First-principles data

Crystal	Symmetry	System	Method	Remark	Highest zone-center phonon frequency [cm⁻¹]	experiment
Sr3Ag2Mg2P4	P-3m1, trigonal	+2% isotropic strain within the (10-10) plane	PET-OMAD-S (machine-learned potential)	without LO-TO splitting	314	-
Y2CuPd	Fm-3m, cubic	-	PET-MAD-S 1.6 (machine-learned potential)	without LO-TO splitting	168	-
Na2Mg2AsBi	P4mm, tetragonal	-	PET-OMat-S (machine-learned potential)	without LO-TO splitting	267	-
SnS2	R-3m	-	optB88-vdW	without LO-TO splitting	319	SnS2 (P-3m1): highest zone-centre phonon 339 cm⁻¹ (single crystal, room-temperature far-infrared reflectivity)
Ni2Al	Cmc21	at 5 GPa	GGA-PBEsol	without LO-TO splitting	388	-
Nb3Co4Cu	I4/mmm	on the lattice of Nb3Ru4Cu	r²SCAN	without LO-TO splitting	202	-
InGeGaTe3	I4mm	-1% biaxial strain in the (100) plane	r²SCAN	without LO-TO splitting	156	-
CaO2	Immm	-	GGA-PBEsol	without LO-TO splitting	906	-
TaP4	C2/c, monoclinic	-	PET-MAD-S 1.6 (machine-learned potential)	without LO-TO splitting	494	-
ordered In0.6Al0.4P0.4As0.6	R3m, rhombohedral	using the In3Ga2P2As3 cell parameters	GGA-PBEsol	without LO-TO splitting	425	-
Ti2Nb2Ru	R-3m	-	HSE	without LO-TO splitting	276	-
MgCd2WN4	I-42m	-	GGA-PBEsol	without LO-TO splitting	874	-